First-principles data

HSE06+D3 predicts that trigonal Ca2In2S5 (space group P-3m1) (biaxially strained by -1.6% in the (0001) plane) has a computed min. direct gap of 1.856 eV, a total energy per atom referenced to zero strain of 4.358 meV atom⁻¹ and a mean in-plane stress σ_∥ (positive = tensile) of -1.710 GPa.
r²SCAN predicts that orthorhombic VWAuPt (space group Pmmm) (using the VWRhPt cell parameters) (remark: without LO-TO splitting) has a highest-frequency Γ mode without LO–TO splitting of 257 cm-1.
PBEsol gives hexagonal La2PtPdP2 (space group P-6m2) (biaxially strained by +1% in the (0001) plane) (remark: without LO-TO splitting) a highest-frequency Γ mode without LO–TO splitting of 275 cm-1.
M06-SX predicts that orthorhombic Ga3AlP3N (space group Pmm2) has a computed band-gap energy of 0.72 eV.
PBEsol gives orthorhombic OsBiSb (space group Pmn2_1) an enthalpy of formation of 0.18 eV per atom.
HSE06 gives rhombohedral BiAlO3 (space group R-3) a computed band-gap energy of 4.11 eV.
optB88-vdW gives L12 MnNi3 (space group Pm-3m) (-1% uniaxial strain along [110]) a magnetization M of 1.17 μB per atom. Experiment gives unstrained MnNi3 (Cu3Au type, Pm-3m) a saturation moment per atom of 1.1 μB (0 K, ordered).
r²SCAN gives α-SnS (space group Pnma) (-1% uniaxial strain along [001]) an a of 11.42 Å, a unit-cell parameter b of 3.970 Å, a unit-cell edge length c of 4.505 Å, a crystal density of 4.903 g cm⁻³, a mean nearest-neighbour distance of 2.631 Å and a d_min(S–first shell) of 2.631 Å. In experiments on SnS (orthorhombic layered, Pnma), a = 3.98, b = 4.33, c = 11.18 Å (on the paper's own axes). In experiments on unstrained SnS (Pnma), the density is 5.08 g/cm³ (288 to 298 K).
PBEsol predicts that YLaNi4Ga2 (space group P-6m2) has a ρ(300 K) of 21.2 micro-ohm cm.
HSE06 gives monoclinic PNO (space group Cc) (biaxially strained by +2% in the (001) plane) a computed min. direct gap of 7.026 eV, a total energy per atom referenced to zero strain of 2.291 meV atom⁻¹ and a mean in-plane stress σ_∥ (positive = tensile) of 1.715 GPa.
HSE06 gives rhombohedral GeNb3C3Sn (space group R3m) a computed band-gap energy of 0.00 eV.
LDA predicts that trigonal HfZr2Se3Te3 (space group P3m1) (under 1.5 GPa pressure) has a computed band-gap energy of 0.00 eV.
HSE06 predicts that rhombohedral In3Al2As4Sb (space group R3m) (using the Ga3Al2As4Sb cell parameters) has a computed band-gap energy of 0.41 eV.
GAM gives Hf3ZrO8 (space group C2/m) (remark: without LO-TO splitting) a highest-frequency Γ mode without LO–TO splitting of 760 cm-1.
HSE06+D3 predicts that TiAs2S6 (space group R3) (+1.5% biaxial strain in the (0001) plane, other dimensions held) (remark: without LO-TO splitting) has a highest-frequency Γ mode without LO–TO splitting of 417 cm-1.
MN15 predicts that coloradoite (HgTe) (uniaxial strain ∥ [111]: +1%) has a computed band-gap energy of 0.92 eV. Measurements on unstrained HgTe (F-43m) find a band gap of 0 eV (a semimetal, at an unstated temperature).